compound & space group & experiment & method & mean atomic volume [Å³/atom] \\
\hline
CaZnCd$_{2}$O$_{4}$ & No. 111 & - & MACE-MPA-0 (machine-learned potential) & 16 \\
CrFe$_{4}$B$_{2}$Si & No. 140 & - & PET-OMat-S (machine-learned potential) & 10 \\
Ni$_{4}$GeSi$_{3}$ & No. 146 & - & r2SCAN meta-GGA & 12 \\
LiBiO3 & R-3 & - & MACE-MPA-0 (machine-learned potential) & 13 \\
alpha-gallium trifluoride & - & volume 11.77 Å³/atom (293 K, diffraction) & DFT (PBE) & 13 \\
ZrNbO$_{4}$ & No. 115 & - & DFT (PBEsol) & 11 \\
Cd$_{2}$SeTe & No. 156 & - & PET-OMAD-S (machine-learned potential) & 31 \\
InGa$_{2}$AlS$_{6}$ & No. 146 & - & r2SCAN meta-GGA & 19 \\
Pb$_{3}$CdSn$_{2}$Te$_{6}$ & No. 65 & - & PET-OMat-S (machine-learned potential) & 34 \\
KNaGa$_{2}$Te$_{4}$ & No. 97 & - & rev-vdW-DF2 & 30 \\
hcp platinum & No. 194 & Pt (Fm-3m): volume 15.09 Å³/atom (diffraction) & DFT (PBE) & 16 \\
CsCl-type CoTi & - & - & DFT (PBE) & 13 \\
Ag$_{2}$HgSiTe$_{4}$ & No. 121 & - & PET-MAD-S 1.6 (machine-learned potential) & 32 \\
In$_{2}$GaN$_{3}$ & No. 8 & - & DFT (PBE) & 15 \\
SnSb$_{2}$Se$_{2}$Te$_{2}$ & No. 160 & - & PBE+D3(BJ) & 29 \\
SnSiO4 & P2 & - & rigid-ion Morse (force field) & 17 \\